Ce-Al compound Ce3Al [P63/mmc] | vdW-DF2 | a: 7.026 Å | c: 5.554 Å [expt.: a = 7.05, c = 5.462 Å (α, A3)]
rock-salt NaF | vdW-DF2 (remark: without LO-TO splitting) | ω_max(Γ): 246 cm-1 [expt.: highest zone-centre phonon 250.5 cm⁻¹]
Rb2In2Te6O16 [P-1] | BLYP | atomic volume: 20 Å³ per atom [expt.: volume 17.27 Å³/atom (298 K, diffraction)]
hcp Re | HSE06 hybrid DFT | a: 2.748 Å | c: 4.444 Å [expt.: a = 2.761, c = 4.458 Å (hcp, X-ray diffraction)]
Zn2MoO7Te [P21] | optB86b-vdW | atomic volume: 14 Å³ per atom [expt.: volume 14.14 Å³/atom (293 K, diffraction)]
potassium iodide KI [Fm-3m] | PBEsol, Reuss's bound at 300 K, on the crystal relaxed again in that | bulk modulus: 10 GPa [expt.: bulk modulus 12.4 GPa (rock-salt)]
MnP-type PtSi | revTPSS | a: 5.575 Å | b-axis lattice constant: 3.587 Å | c: 5.923 Å [expt.: a = 5.595, b = 3.603, c = 5.932 Å (diffraction, on the paper's own axes)]
monoclinic Ga2S3 | revPBE+D3 (remark: without LO-TO splitting) | ω_max(Γ): 396 cm-1 [expt.: highest zone-centre phonon 411 cm⁻¹ (powder, infrared spectroscopy)]
MnPt [P4/mmm] | revPBE+D3 | formation energy from the elements: -0.5 eV atom⁻¹
K3GdF6 [P21/c] | HSE06 hybrid DFT | atomic volume: 19 Å³ per atom
yttrium nickel silicide YNiSi3 [Cmmm] | B3LYP | formation energy from the elements: -0.6 eV atom⁻¹
calcium copper oxide Ca2CuO3 [Immm] | MS2 | bulk modulus: 122 GPa